{"compound": "NaAu5Zn", "space_group": "I-4m2", "method": "r2SCAN", "remark": "doubtful: the k-mesh, or the interpolation on it, may be too coarse", "D(E) averaged from about 0.2 eV below to about 0.2 eV above EF [states/eV per atom]": 0.193}
{"compound": "TiTa2Mo5", "space_group": "I4/mmm", "method": "PBEsol+SOC", "D(E) averaged from about 0.2 eV below to about 0.2 eV above EF [states/eV per atom]": 0.769}
{"compound": "Nb3Mo3SiGe", "space_group": "R3", "method": "r2SCAN", "D(E) averaged from about 0.2 eV below to about 0.2 eV above EF [states/eV per atom]": 0.361, "arithmetic mean of the Voigt and Reuss shear moduli [GPa]": 120.2, "VRH Young's modulus [GPa]": 305.6, "C11 [GPa]": 379.5, "C12 [GPa]": 140.2, "C13 [GPa]": 150.5}
{"compound": "ScTa2Ga4", "space_group": "I4/mmm", "system": "(001) plane strained biaxially by +1.5%, remaining dimensions unchanged", "method": "r2SCAN", "D(E) averaged from about 0.2 eV below to about 0.2 eV above EF [states/eV per atom]": 0.365, "E(ε) − E(0) [meV per atom]": 7.732, "⟨σ∥⟩ (tension positive) [GPa]": 4.630}
{"compound": "Mg4YSe5", "space_group": "I4/mmm", "method": "r2SCAN", "D(E) averaged from about 0.2 eV below to about 0.2 eV above EF [states/eV per atom]": 0.198}
{"compound": "CrB-type scandium monosilicide", "system": "at 2 GPa", "method": "PBEsol", "D(E) averaged from about 0.2 eV below to about 0.2 eV above EF [states/eV per atom]": 0.516, "Fermi-surface average of vF [10⁵ m/s]": 4.318}
{"compound": "BaMnNiP2", "space_group": "I-4m2", "system": "+1.5% [001]/[100] shear strain", "method": "HSE06", "D(E) averaged from about 0.2 eV below to about 0.2 eV above EF [states/eV per atom]": 0.247}
{"compound": "In2NiAu3Sn3", "space_group": "P3m1", "method": "r2SCAN+rVV10", "D(E) averaged from about 0.2 eV below to about 0.2 eV above EF [states/eV per atom]": 0.440}
{"compound": "MgV2B6", "space_group": "P6/mmm", "method": "HSE06", "D(E) averaged from about 0.2 eV below to about 0.2 eV above EF [states/eV per atom]": 0.195}
{"compound": "cerium disilicide", "space_group": "I41/amd", "system": "with the lattice vectors of PuSi2", "method": "HISS", "D(E) averaged from about 0.2 eV below to about 0.2 eV above EF [states/eV per atom]": 0.802}
{"compound": "VCr5", "space_group": "Cmmm", "method": "PBEsol", "D(E) averaged from about 0.2 eV below to about 0.2 eV above EF [states/eV per atom]": 0.570}
{"compound": "TaV2", "space_group": "Fd-3m", "system": "with the lattice vectors of TaMo2", "method": "HLE17", "D(E) averaged from about 0.2 eV below to about 0.2 eV above EF [states/eV per atom]": 1.665}
{"compound": "D019 Fe3Ga", "system": "uniaxially strained by -1% along [0001]", "method": "TASK", "D(E) averaged from about 0.2 eV below to about 0.2 eV above EF [states/eV per atom]": 0.604, "spin polarization near EF [%]": -43.43, "maximum spin magnetic moment on a single atom [μB]": 2.604, "observed": "unstrained Fe3Ga (Fm-3m): ordered moment 1.7 μB (for Fe)"}
{"compound": "MnPdS2", "space_group": "R-3m", "method": "PBEsol", "D(E) averaged from about 0.2 eV below to about 0.2 eV above EF [states/eV per atom]": 0.567, "Fermi-surface average of vF [10⁵ m/s]": 3.057, "spin polarization near EF [%]": 36.97, "maximum spin magnetic moment on a single atom [μB]": 1.969, "E_MAE (easy axis > 0) [meV per atom]": -0.075, "E_MCA/V (easy axis positive) [MJ/m³]": -0.789}
{"compound": "Ti6CdSn", "space_group": "Pmm2", "system": "with the lattice vectors of Ti6InSn", "method": "PBEsol", "D(E) averaged from about 0.2 eV below to about 0.2 eV above EF [states/eV per atom]": 0.983}
{"compound": "CoPdSn2", "space_group": "P-3m1", "method": "vdW-DF", "D(E) averaged from about 0.2 eV below to about 0.2 eV above EF [states/eV per atom]": 0.665, "Fermi-surface average of vF [10⁵ m/s]": 5.402, "arithmetic mean of the Voigt and Reuss shear moduli [GPa]": 32.02, "VRH Young's modulus [GPa]": 85.92, "C11 [GPa]": 117.8, "C12 [GPa]": 83.84}
{"compound": "In4Sb3Se", "space_group": "Pmm2", "system": "with the lattice vectors of Sc4Sb3Se", "method": "r2SCAN", "D(E) averaged from about 0.2 eV below to about 0.2 eV above EF [states/eV per atom]": 0.353}
{"compound": "MgSc2Ir", "space_group": "P4/mmm", "system": "(110) plane strained biaxially by +1%, remaining dimensions unchanged", "method": "LDA (VWN)", "D(E) averaged from about 0.2 eV below to about 0.2 eV above EF [states/eV per atom]": 0.668, "Fermi-surface average of vF [10⁵ m/s]": 3.683}
{"compound": "Ta3Pd2", "space_group": "I4/mmm", "system": "under biaxial strain of +1.5% in the (100) plane", "method": "LAK", "D(E) averaged from about 0.2 eV below to about 0.2 eV above EF [states/eV per atom]": 0.656}
{"compound": "A15 V3Pd", "method": "HSE06", "D(E) averaged from about 0.2 eV below to about 0.2 eV above EF [states/eV per atom]": 1.131}
{"compound": "LaIr2Zn2", "space_group": "I4/mmm", "method": "SCAN", "D(E) averaged from about 0.2 eV below to about 0.2 eV above EF [states/eV per atom]": 0.436}
{"compound": "Ti6Ge2Pt", "space_group": "P-62m", "system": "with the lattice vectors of Ti6Ge2Si", "method": "AM05", "D(E) averaged from about 0.2 eV below to about 0.2 eV above EF [states/eV per atom]": 1.300}
{"compound": "Mn3Fe3Pt2Ni2", "space_group": "P4mm", "system": "at 6 GPa", "method": "HSE06", "D(E) averaged from about 0.2 eV below to about 0.2 eV above EF [states/eV per atom]": 0.286, "spin polarization near EF [%]": -24.65, "maximum spin magnetic moment on a single atom [μB]": 4.037}
{"compound": "NbMnCoPt", "space_group": "Pmmm", "method": "r2SCAN", "D(E) averaged from about 0.2 eV below to about 0.2 eV above EF [states/eV per atom]": 0.587, "Fermi-surface average of vF [10⁵ m/s]": 3.547, "spin polarization near EF [%]": -88.21, "maximum spin magnetic moment on a single atom [μB]": 3.191}